Calculated properties

LuIr2P2 [No. 139] by DFT (r2SCAN) -> average volume per atom 15 Å³ per atom
CsMnCl3 [No. 166] by r²SCAN+U+rVV10 -> average volume per atom 27 Å³ per atom; vs experimental value: volume = 27.94 Å³/atom (diffraction)
MgIn2S4 [P3m1] by DFT (r2SCAN) -> average volume per atom 24 Å³ per atom; vs experimental value: MgIn2S4 (Fd-3m): volume = 21.80 Å³/atom (diffraction)
FeOCl [No. 59] by r²SCAN+U+rVV10 -> average volume per atom 16 Å³ per atom; vs experimental value: volume = 16.47 Å³/atom (diffraction)
KNbSe3 [No. 36] by DFT (r2SCAN) -> average volume per atom 28 Å³ per atom
TiOF [No. 59] by r²SCAN+rVV10 -> average volume per atom 11 Å³ per atom
CsMnSb [No. 129] by DFT-PBE -> average volume per atom 35 Å³ per atom
α-berlinite (AlPO4) by hybrid DFT (HSE06) -> average volume per atom 13 Å³ per atom; vs experimental value: volume = 12.89 Å³/atom (diffraction)
CsMgBi [No. 129] by r²SCAN+rVV10 -> average volume per atom 38 Å³ per atom
SrMn2H6 [Fd-3m] by DFT (r2SCAN) -> average volume per atom 9 Å³ per atom
RbNiPO4 [No. 33] by r²SCAN+U -> average volume per atom 15 Å³ per atom
RbCr3O8 [No. 147] by r²SCAN+U -> average volume per atom 15 Å³ per atom
LiLaTe2 [No. 156] by DFT-PBE -> average volume per atom 35 Å³ per atom
Co5O6 [No. 12] by r²SCAN+U+rVV10 -> average volume per atom 10 Å³ per atom
BaSrB4C4 [No. 97] by DFT (r2SCAN) -> average volume per atom 13 Å³ per atom
CaCu4MgO8 [No. 82] by DFT-PBEsol -> average volume per atom 10 Å³ per atom
lithiated spinel LiVO2 by r²SCAN+rVV10 -> average volume per atom 9 Å³ per atom
CeRu2B2C [No. 139], treated as non-magnetic by DFT (r2SCAN) -> average volume per atom 13 Å³ per atom
Na2NiFe2O5 [No. 10] by r²SCAN+U -> average volume per atom 10 Å³ per atom
Mn2CrCl7 [R-3m] by r²SCAN+rVV10 -> average volume per atom 24 Å³ per atom
NaSn2As2 [No. 166] by DFT (r2SCAN) -> average volume per atom 26 Å³ per atom; vs experimental value: volume = 25.55 Å³/atom (diffraction)
Ta6InGa [Pm-3] by DFT (r2SCAN) -> average volume per atom 18 Å³ per atom
Sc2MnRh5B2 [No. 127] by DFT (r2SCAN) -> average volume per atom 13 Å³ per atom; vs experimental value: volume = 13.43 Å³/atom (diffraction)
ZnBe2N2 [No. 10] by DFT (r2SCAN) -> average volume per atom 8 Å³ per atom